Hf$_2$NiCu(010) slab (Amm2, No. 38), film thickness 9.7 Å
functional: PBEsol
DOS within ~0.2 eV of E$_F$: 0.970 states/eV per atom

TiCoSi4 (Amm2)
functional: PBEsol
DOS within ~0.2 eV of E$_F$: 0.559 states/eV per atom

GaSn (I-4m2), (100) surface, 13.9 Å film
functional: PBE
DOS within ~0.2 eV of E$_F$: 0.354 states/eV per atom

Fe$_2$SeTe(11$\bar{2}$0) slab (P$\bar{6}$m2, No. 187), film thickness 8.0 Å
functional: WC
DOS within ~0.2 eV of E$_F$: 1.548 states/eV per atom
DOS spin polarization near E$_F$: -35.70 %
maximum site-projected spin moment: 2.717 Bohr magnetons

palladium, (10$\bar{1}$0) slab, thickness: approx. 9 Å
functional: LDA
DOS within ~0.2 eV of E$_F$: 1.657 states/eV per atom

Th$_2$SiGe(010) slab (Pmc2$_1$, No. 26), film thickness 17.6 Å
functional: PBEsol
DOS within ~0.2 eV of E$_F$: 0.794 states/eV per atom

ZrTiSi2 (Pmn21), (010) surface, 13.4 Å film
functional: LDA
DOS within ~0.2 eV of E$_F$: 0.556 states/eV per atom

CoFe, (010) slab, around 10 Å thick, {110} surface in the parent cubic setting, substitutional Cu on the outermost Fe sites
functional: PBEsol
DOS within ~0.2 eV of E$_F$: 0.996 states/eV per atom
DOS spin polarization near E$_F$: -61.99 %
maximum site-projected spin moment: 2.618 Bohr magnetons

VCoSi(100) slab (Pnma, No. 62), film thickness 11.8 Å
functional: RPBE
DOS within ~0.2 eV of E$_F$: 0.711 states/eV per atom

Na$_2$AgSn(10$\bar{1}$0) slab (P6$_3$/mmc, No. 194), film thickness 12.6 Å
functional: WC
DOS within ~0.2 eV of E$_F$: 0.528 states/eV per atom

Cu (Fm-3m), (110) surface, 7.6 Å film
functional: PBEsol
DOS within ~0.2 eV of E$_F$: 0.344 states/eV per atom

RuRhCoAl3 (Amm2), (010) surface, 8.3 Å film
functional: r2SCAN
DOS within ~0.2 eV of E$_F$: 0.545 states/eV per atom

HfCoNiSi$_2$ (I$\bar{4}$m2, No. 119)
functional: PBEsol
DOS within ~0.2 eV of E$_F$: 0.751 states/eV per atom

AuAg (R-3m), (11-20) surface, 5.8 Å film
functional: PBEsol
remark: doubtful
DOS within ~0.2 eV of E$_F$: 0.408 states/eV per atom

PtCo2Si6 (Immm), (001) surface, 11.4 Å film
functional: PBE
DOS within ~0.2 eV of E$_F$: 0.475 states/eV per atom

B2 ruthenium aluminide(110) slab, film thickness 10.6 Å
functional: PBEsol
DOS within ~0.2 eV of E$_F$: 0.984 states/eV per atom

Hf$_2$Ag(100) slab (I4/mmm, No. 139), film thickness 6.4 Å
functional: PBEsol
DOS within ~0.2 eV of E$_F$: 1.269 states/eV per atom

TiMoN(100) slab (Imma, No. 74), film thickness 6.2 Å
functional: r2SCAN
DOS within ~0.2 eV of E$_F$: 0.666 states/eV per atom

RuPdZnPb(110) slab (P4mm, No. 99), film thickness 11.4 Å
functional: PW91
DOS within ~0.2 eV of E$_F$: 0.591 states/eV per atom

RuPdSi$_4$(11$\bar{2}$0) slab (R$\bar{3}$m, No. 166), film thickness 4.0 Å
functional: r2SCAN
DOS within ~0.2 eV of E$_F$: 0.267 states/eV per atom

hcp nickel
functional: PBE
DOS within ~0.2 eV of E$_F$: 2.075 states/eV per atom
average band velocity magnitude at E$_F$: 2.069 10⁵ m/s
DOS spin polarization near E$_F$: -83.81 %
maximum site-projected spin moment: 0.653 Bohr magnetons
experiment: Ni (Fm-3m): ordered moment 0.62 μB (for Ni, neutron scattering)

titanium monosilicide (Cmmm, No. 65)
functional: r2SCAN
DOS within ~0.2 eV of E$_F$: 0.546 states/eV per atom
average band velocity magnitude at E$_F$: 4.751 10⁵ m/s

orthorhombic NiGe (Pnma), (001) surface, 5.7 Å film
functional: RPBE
DOS within ~0.2 eV of E$_F$: 0.521 states/eV per atom

antimony, (0001) slab, ~7 Å thick, outermost Sb replaced by Sn
functional: revPBE
DOS within ~0.2 eV of E$_F$: 0.816 states/eV per atom

L12 AuCu3 (Pm-3m)
functional: PBE
DOS within ~0.2 eV of E$_F$: 0.293 states/eV per atom
average band velocity magnitude at E$_F$: 8.523 10⁵ m/s

inverse Heusler Mn$_2$CoSi(110) slab (F$\bar{4}$3m, No. 216), film thickness 4.0 Å
functional: r2SCAN
DOS within ~0.2 eV of E$_F$: 0.624 states/eV per atom
DOS spin polarization near E$_F$: -24.07 %
maximum site-projected spin moment: 3.913 Bohr magnetons

MnFe$_2$Co$_2$ (Imm2, No. 44)
functional: PBEsol
remark: doubtful
DOS within ~0.2 eV of E$_F$: 1.617 states/eV per atom
DOS spin polarization near E$_F$: 3.86 %
maximum site-projected spin moment: 1.784 Bohr magnetons

Pd$_2$GeSi(100) slab (Pmn2$_1$, No. 31), film thickness 3.5 Å
functional: PBE
DOS within ~0.2 eV of E$_F$: 0.440 states/eV per atom

Fe$_2$Ni(0001) slab (P$\bar{3}$m1, No. 164), film thickness 12.3 Å
functional: PBE
DOS within ~0.2 eV of E$_F$: 1.206 states/eV per atom
DOS spin polarization near E$_F$: -72.81 %
maximum site-projected spin moment: 3.009 Bohr magnetons

C49 titanium disilicide(001) slab, film thickness 5.3 Å
functional: PBEsol
DOS within ~0.2 eV of E$_F$: 0.455 states/eV per atom

NaScPd2 (P4/mmm), (110) surface, 6.8 Å film
functional: PBE
remark: doubtful
DOS within ~0.2 eV of E$_F$: 0.569 states/eV per atom

VMoN2 (P-6m2), (11-20) surface, 8.5 Å film
functional: PBE
DOS within ~0.2 eV of E$_F$: 0.583 states/eV per atom